DFT results

With GGA-PBEsol, we obtain for La2ScAlO6 in I4/m (+1.5% biaxial strain in the (100) plane) a unit cell dimension c of 7.970 Å, a ρ$_{calc}$ of 6.132 g/cm³, a mean nearest-neighbour distance of 2.045 Å, a distance from scandium to the closest atom in its first coordination shell of 2.069 Å, a maximum distance from Sc to its first-shell neighbors of 2.082 Å and a strain perpendicular to the (100) plane of -1.123 %.
Calculations on Ta$_{2}$MoCo$_{9}$ intermetallic in R3m, no. 160 ((0001) biaxial strain, ε = +0.8%) with EAM (force field) yield an atomic volume of 12.3 Å³ per atom.
With r²SCAN, we obtain for TiNbRu2 in P4/mmm (-2.25% uniaxial strain along [110], other dimensions held) (remark: without LO-TO splitting) a highest-frequency Γ mode without LO–TO splitting of 313 cm-1.
Calculations on PtCuAl4 in P4/mmm (at 2 GPa) with GGA-PBE yield a relative volume variation of -1.839 %.
With GGA-PBEsol, we obtain for B1 PbS a Hill-averaged shear modulus G$_{H}$ of 33.17 GPa, a VRH-averaged elastic modulus E of 84.10 GPa, an elastic stiffness coefficient c$_{11}$ of 149.0 GPa, an elastic stiffness coefficient c$_{12}$ of 15.97 GPa and an elastic stiffness coefficient c$_{44}$ of 19.98 GPa. Measurements on it find a shear modulus of 34.3 GPa (treated as isotropic solid), a Young's modulus of 71.5 GPa (galena), a C11 of 126 GPa (cubic, single crystal, 298 K), a C12 of 29.8 GPa (300 K) and a C44 of 24.8 GPa (galena, single crystal, 298 K).
With MACE-MPA-0 (machine-learned potential), we obtain for yttrium tantalum niobium oxide (Y$_{2}$TaNbO$_{8}$) in C2, no. 5 an atomic volume of 12.8 Å³ per atom.
With PBE+U, we obtain for orthorhombic perovskite TbCoO$_{3}$ an atomic volume of 10.6 Å³ per atom. As measured, it has a volume of 10.42 Å³/atom (diffraction).
Calculations on lithium silver manganese oxide (LiAgMnO$_{2}$) in C2/c, no. 15 with r²SCAN yield a highest spin moment of any atom of 4.290 μB.
With r²SCAN, we obtain for molybdenum indium telluride (Mo$_{3}$InTe$_{3}$) in P6$_{3}$/m, no. 176 ((0001) biaxial strain, ε = +3%) an a of 9.906 Å, a unit cell dimension c of 4.565 Å, a ρ$_{calc}$ of 6.724 g/cm³, a mean nearest-neighbour distance of 2.880 Å, a distance from molybdenum to the closest atom in its first coordination shell of 2.639 Å and a maximum distance from Mo to its first-shell neighbors of 2.885 Å. Experimentally, unstrained Mo3InTe3 (P63/m) has a = 9.38, c = 4.58 Å.
Calculations on cubic PbZrO$_{3}$ (initial space group: Pm-3m) with GGA-PBE yield a v$_{t}$ (polycrystal) of 3.146 km/s and a Debye temperature (elastic) of 426.6 K.
Calculations on titanium molybdenum platinum silicide (Ti$_{2}$MoPtSi$_{4}$) in Pm, no. 6 ((001) biaxial strain, ε = +1%) with r²SCAN yield an a of 4.868 Å, a b lattice parameter of 3.776 Å, a unit cell dimension c of 6.395 Å, a ρ$_{calc}$ of 7.061 g/cm³, a mean nearest-neighbour distance of 2.451 Å and a distance from molybdenum to the closest atom in its first coordination shell of 2.521 Å.
With GGA-PBEsol, we obtain for Ru$_{4}$IrNi$_{3}$ intermetallic in Fmm2, no. 42 a maximum distance from Ir to its first-shell neighbors of 2.661 Å.
Calculations on a nanosheet of platinum sulfide (PtS$_{2}$) with GGA-PBEsol yield a computed direct gap E$_{g}$,dir of 1.914 eV.
With r²SCAN, we obtain for Ni$_{3}$Cu$_{3}$Sn$_{2}$ intermetallic in Pm, no. 6 (-1% [100] uniaxial strain) a maximum distance from Cu to its first-shell neighbors of 2.806 Å and a ⟨ε$_{⊥}$⟩ of 0.371 %.
Calculations on Li2ZrWO6 in R3 (-3% biaxial strain in the (0001) plane) with GGA-PBE (remark: doubtful) yield a conduction-band effective mass of 1.72 m₀.
With PBE+D3(BJ), we obtain for In$_{4}$Se$_{3}$S in P3m1, no. 156 a conduction-band effective mass of 0.08 m₀.
With PET-OMAD-S (machine-learned potential), we obtain for hafnium vanadium niobium nitride (HfVNb$_{2}$N$_{4}$) in P2/m, no. 10 ((100) biaxial strain, ε = -0.8%) an atomic volume of 10.2 Å³ per atom.
With GGA-PBEsol, we obtain for tin sulfide (SnS$_{2}$) in I4/m, no. 87 (+0.75% [001] uniaxial strain) a strain energy of 0.359 meV/atom and a uniaxial stress (+ tensile, − compressive) of 0.586 GPa.
With GFN1-xTB (tight binding), we obtain for SnSi4C5 in P3m1 (+4.5% uniaxial strain along [11-20]) a computed direct gap E$_{g}$,dir of 2.461 eV.
With MACE-MPA-0 (machine-learned potential), we obtain for cadmium tin gallium oxide (CdSnGa$_{4}$O$_{8}$) in F$\bar{4}$3m, no. 216 (remark: without LO-TO splitting) a highest-frequency Γ mode without LO–TO splitting of 604 cm-1.
Calculations on AuAg intermetallic in P$\bar{6}$m2, no. 187 with vdW-DF yield an atomic volume of 18.8 Å³ per atom.
Calculations on yttrium nickel boride (YNi$_{4}$B) in P6/mmm, no. 191 ((10$\bar{1}$0) biaxial strain, ε = +1.2%) with r²SCAN yield an average DOS within approximately ±0.4 eV of the Fermi level of 0.568 states/eV per atom, a strain energy of 3.461 meV/atom and a mean in-plane stress σ$_{∥}$ (positive = tensile) of 3.763 GPa.
With PBE+D3(BJ), we obtain for Al$_{4}$Se$_{3}$S in P3m1, no. 156 (remark: without LO-TO splitting) a highest-frequency Γ mode without LO–TO splitting of 471 cm-1.
With PET-OMat-S (machine-learned potential), we obtain for tungsten molybdenum manganese boride (WMoMnB$_{2}$) in Cmmm, no. 65 ((001) biaxial strain, ε = -0.75%) a strain energy of 1.308 meV/atom and a mean in-plane stress σ$_{∥}$ (positive = tensile) of -2.586 GPa.